First-principles data

With DFT (r2SCAN), we obtain for K3LaCl6 (space group P21/c) an Eg (r2SCAN, no SOC) of 5.37 eV.
With DFT (r2SCAN), we obtain for GaAgSeS (space group I212121) an Eg (r2SCAN, no SOC) of 1.25 eV. As measured, GaAgSeS (alloy, I-42d) has a band gap of 2.33 eV (nanostructure, UV-vis absorption edge extrapolation).
With DFT (r2SCAN), we obtain for SrGeO3 (space group P212121) an Eg (r2SCAN, no SOC) of 4.30 eV. When SrGeO3 (cubic perovskite, Pm-3m) is measured, the band gap is 2.7 eV.
With DFT (r2SCAN), we obtain for SnNa2As2Se6 (space group P-3) an Eg (r2SCAN, no SOC) of 0.65 eV.
With DFT (r2SCAN), we obtain for Cd3Te2S (space group P3m1) an Eg (r2SCAN, no SOC) of 0.60 eV.
Calculations on AlMgKH6 (space group P312) with DFT (r2SCAN) yield an Eg (r2SCAN, no SOC) of 3.58 eV.
Calculations on LiTiO5As (space group Pnma) with DFT (r2SCAN) yield an Eg (r2SCAN, no SOC) of 3.83 eV.
Calculations on LaZn3P3 (space group P63/m) with DFT (r2SCAN) yield an Eg (r2SCAN, no SOC) of 0.78 eV. In experiments on LaZn3P3 (hexagonal ScAl3C3-type, P63/mmc), the band gap is 0.4 eV (powder, UV-Vis diffuse reflectance).
Calculations on LuK3P2 (space group Ibam) with DFT (r2SCAN) yield an Eg (r2SCAN, no SOC) of 1.54 eV.
Calculations on Sr4LiB3N6 (space group Im-3m) with DFT (r2SCAN) yield an Eg (r2SCAN, no SOC) of 2.59 eV.
Calculations on TaBaFrS4 (space group P21/m) with DFT (r2SCAN) yield an Eg (r2SCAN, no SOC) of 2.97 eV.
Calculations on Ta3Sr2RbO10 (space group P4/mmm) with DFT (r2SCAN) yield an Eg (r2SCAN, no SOC) of 2.59 eV.
With DFT (r2SCAN), we obtain for Y3Sr4F17 (space group P1) an Eg (r2SCAN, no SOC) of 7.34 eV.
Calculations on BiCa2LiSe4 (space group P2/m) with DFT (r2SCAN) yield an Eg (r2SCAN, no SOC) of 1.90 eV.
Calculations on CsP15 (space group P-1) with DFT (r2SCAN) yield an Eg (r2SCAN, no SOC) of 1.50 eV.
Calculations on Na2SrPbCl6 (space group R3) with DFT (r2SCAN) yield an Eg (r2SCAN, no SOC) of 4.73 eV.